Computed values

## Li2ThN2 (P-3), at 9 GPa
MACE-MPA-0 (machine-learned potential) results
remark: doubtful
average volume per atom: 12.2 A^3/atom
experiment: Li2ThN2 (P-3) at ambient pressure: volume = 13.11 Å³/atom (diffraction)

## Ni3Cu3Sn2 (Pmm2, #25), biaxially strained by +2% in the (100) plane
PET-OMat-S (machine-learned potential) results
average volume per atom: 13.9 A^3/atom